Calculated properties

| Crystal | Symmetry | System | experiment | Theory | Result |
|---|---|---|---|---|---|
| RbCaCl3 (101) | P4/mbm, no. 127 | film thickness 6.5 Å | - | DFT (LDA) | theoretical minimum direct energy gap 4.090 eV |
| BaTeSe2 (001) | C2/c, no. 15 | film thickness 14.4 Å | - | HSE12 | theoretical minimum direct energy gap 1.505 eV |
| PbSnSSe | R3m, no. 160 | - | - | MS1 | theoretical minimum direct energy gap 0.286 eV |
| RbO4I (001) | I41/a, no. 88 | film thickness 9.7 Å | - | HSEsol | theoretical minimum direct energy gap 4.790 eV |
| Hf2Ni2GaBi | I-42d, no. 122 | - | - | HSE03 | theoretical minimum direct energy gap 0.325 eV |
| ScTaO4 | P2/m, no. 10 | atomically thin sheet, layer count 1 | - | HSE06+D3(BJ) | theoretical minimum direct energy gap 5.184 eV |
| SrLa2SnO6 (001) | P21/c, no. 14 | film thickness 6.0 Å | - | N12-SX | theoretical minimum direct energy gap 3.895 eV |
| KNO2 (010) | P21/c, no. 14 | film thickness 9.5 Å | - | HSEsol | theoretical minimum direct energy gap 4.296 eV |
| scheelite-type CsTcO4 (001) | I41/a, no. 88 | film thickness 7.0 Å | - | DFT-HSE06 | theoretical minimum direct energy gap 5.371 eV |
| CdGeTeO6 (11-20) | P312, no. 149 | film thickness 7.6 Å | - | r2SCAN+rVV10 | theoretical minimum direct energy gap 1.228 eV |
| Ba2MgS2I2 (100) | I4/mmm, no. 139 | film thickness 12.4 Å | - | TM | theoretical minimum direct energy gap 2.389 eV |
| SnGeSe2 | P21/c, no. 14 | atomically thin sheet, layer count 2 | - | HISS | theoretical minimum direct energy gap 2.030 eV; mh* (harmonic average over directions) 0.272 m_0 |
| GaAl2As3 (100) | Pmn21, no. 31 | film thickness 4.0 Å | - | TASK | theoretical minimum direct energy gap 2.969 eV |
| Mg2Cd3Te5 (100) | I-4m2, no. 119 | film thickness 6.9 Å | Cd0.6Mg0.4Te (alloy, F-43m): band gap 2.35 eV (film, 5 K) | PBEsol+D3(BJ) | theoretical minimum direct energy gap 1.847 eV |
| Rb3BAs2 | C2/c, no. 15 | - | - | HISS | theoretical minimum direct energy gap 2.570 eV |
| Rb2PdH4 (100) | P42/mnm, no. 136 | film thickness 8.7 Å | - | DFT-PBEsol | theoretical minimum direct energy gap 2.949 eV |
| Ga2Al3P3Sb2 | Imm2 | (010) surface, 10.1 Å film | - | DFT-HSE06 | theoretical minimum direct energy gap 1.395 eV |
| HfS2 | Fd-3m | (001) surface, 12.8 Å film | - | HLE17 | theoretical minimum direct energy gap 1.072 eV |
| NaH3O2 | Pbca | sheet, 1 layer | - | HSE06+D3 | theoretical minimum direct energy gap 5.841 eV |
| SrS3 (100) | Aea2, no. 41 | film thickness 16.9 Å | - | DFT-HSE06 | theoretical minimum direct energy gap 2.172 eV |
| Na3Tl2Br5 (100) | C2/m, no. 12 | film thickness 18.9 Å | - | DFT-HSE06 | theoretical minimum direct energy gap 4.229 eV |
| Ba2SnTe3 (11-20) | P-3m1, no. 164 | film thickness 9.5 Å | - | HISS+SOC | theoretical minimum direct energy gap 2.086 eV |
| rhombohedral Bi2Te3 | R-3m | sheet, 2 layers | bulk Bi2Te3 (R-3m): smallest direct gap 0.18 eV | r2SCAN+D3(BJ) | theoretical minimum direct energy gap 0.902 eV |
| MgHgO2 | C2/c | (001) surface, 10.7 Å film | - | DFT-HSE06 | theoretical minimum direct energy gap 3.859 eV |
| K2CdSbH (100) | P21/m, no. 11 | film thickness 7.1 Å | - | HSEsol | theoretical minimum direct energy gap 1.254 eV |
| Th2S2SeH2 | R-3m, no. 166 | atomically thin sheet, layer count 3 | - | HSE06+D3(BJ) | theoretical minimum direct energy gap 3.661 eV; mh* (harmonic average over directions) 0.902 m_0 |
| rutile-type SiO2 (100) | - | film thickness 4.2 Å | bulk SiO2 (P42/mnm): optical gap 8.75 eV (single crystal, 290 K, optical absorption threshold) | HSE06@PBE | theoretical minimum direct energy gap 6.701 eV |
| ScAgSe2 | P-3m1 | (10-10) surface, 10.0 Å film | - | DFT-HSE06 | theoretical minimum direct energy gap 1.735 eV |
| In2PAs | Pmn21, no. 31 | - | - | DFT-HSE06 | theoretical minimum direct energy gap 0.697 eV |
| BaCaZnAs2 (110) | Cmc21, no. 36 | film thickness 8.4 Å | - | DFT-HSE06 | theoretical minimum direct energy gap 1.718 eV |
| SrGe2As2 | R-3m, no. 166 | atomically thin sheet, layer count 1 | - | DFT-HSE06 | theoretical minimum direct energy gap 1.252 eV |
| Cd2SnSiAs4 (100) | I-4, no. 82 | film thickness 6.0 Å | - | DFT-HSE06 | theoretical minimum direct energy gap 1.573 eV |